Computed values

zinc blende Si₀.₅Ge₀.₅; optB88-vdW; bulk modulus B: 71 GPa
FeCoSi4 in Fd-3m; PBE; bulk modulus B: 177 GPa
BAl2PAs2 in Imm2; PET-OMAD-S (machine-learned potential); bulk modulus B: 88 GPa
NbN in I41md; AM05; bulk modulus B: 344 GPa; vs observed: NbN (hexagonal epsilon-NbN, P63/mmc): bulk modulus = 373.3 GPa (ceramic, 300 K, ultrasonic interferometry)
antifluorite dirhodium phosphide, cell parameters taken from Rh₂As; MACE-MPA-0 (machine-learned potential); bulk modulus B: 142 GPa
Co in Im-3m; EAM (force field) (remark: doubtful: the cell is unstable against strain in DFT); bulk modulus B: 203 GPa; vs observed: Co (hexagonal, P63/mmc): bulk modulus = 182.4 GPa (single crystal, 293 K, adiabatic, from single-crystal elastic constants, Voigt average)
AlN (aluminum nitride) in #225; PBE; bulk modulus B: 252 GPa; vs observed: bulk modulus = 304 GPa (shock compression equation of state)
β′-CdAg, cell parameters taken from MgAg; PBE; bulk modulus B: 99 GPa
Zr₄HfC₂N₃ in #139; SevenNet-0 (machine-learned potential); bulk modulus B: 242 GPa
In2GaP3 in Cm; PBE; bulk modulus B: 64 GPa
LiBe₂Ge₂ in #129; PET-OMAD-S (machine-learned potential); bulk modulus B: 71 GPa
beta-tin silicon in #141; PBE; bulk modulus B: 107 GPa; vs observed: Si (Fd-3m): bulk modulus = 99 GPa (experimental reference value)
Hf₂VN₃ in #10; MACE-MPA-0 (machine-learned potential); bulk modulus B: 240 GPa
ordered InP₀.₅As₀.₅ in #5; GFN1-xTB (tight binding); bulk modulus B: 60 GPa
half-Heusler YAuSn; MACE-MPA-0 (machine-learned potential); bulk modulus B: 84 GPa
LaFe₃Si₂ in #191; PET-OMat-S (machine-learned potential) (remark: not the ground state); bulk modulus B: 118 GPa
ZnGe2O5 in P-1; SevenNet-0 (machine-learned potential); bulk modulus B: 96 GPa
ordered Hg₀.₂Zn₀.₈S in #160; PBEsol; bulk modulus B: 74 GPa
H4NBr in P-43m; revPBE; bulk modulus B: 16 GPa; vs observed: H4NBr (solid, Pm-3m): bulk modulus = 16.6 GPa
Sn₄Ge₃Pb₃ in #44; MACE-MPA-0 (machine-learned potential); bulk modulus B: 33 GPa
diamond (carbon); GFN1-xTB (tight binding); bulk modulus B: 530 GPa; vs observed: bulk modulus = 443 GPa (diamond, 298 K)
TiCo₂Hg in #225; PET-OMat-S (machine-learned potential); bulk modulus B: 155 GPa
ordered MoS₁.₅Se₀.₅ in #156; GFN1-xTB (tight binding) (remark: doubtful: it relaxed to a cell whose proportions differ from the given one's by over 8%); bulk modulus B: 50 GPa
YbZn₂Sb₂ in #164, cell parameters taken from YbMg₂Sb₂; PET-OMat-S (machine-learned potential) (remark: doubtful: it relaxed to a cell whose proportions differ from the given one's by over 8%); bulk modulus B: 37 GPa
cooperite (platinum(II) sulfide); PET-OMat-S (machine-learned potential); bulk modulus B: 112 GPa
AlB₅As₆ in #187; PBE+D3(BJ); bulk modulus B: 58 GPa
hexagonal-diamond germanium; PBE; bulk modulus B: 60 GPa; vs observed: Ge (diamond structure, Fd-3m): bulk modulus = 77 GPa (single crystal)
rock salt lead telluride; r2SCAN; bulk modulus B: 42 GPa; vs observed: bulk modulus = 41 GPa (cubic, 293 K, polycrystal average from single-crystal data)
PtSi in Pm-3m; PBE; bulk modulus B: 182 GPa
NaBiO3 in R3c, started as R3c; PBEsol; bulk modulus B: 100 GPa
Cr2CoPd in P4/mmm; PET-OMat-S (machine-learned potential); bulk modulus B: 185 GPa
ordered Sn₀.₂₅Ge₀.₅Si₀.₂₅O₂ in #12; rigid-ion Morse (force field); bulk modulus B: 267 GPa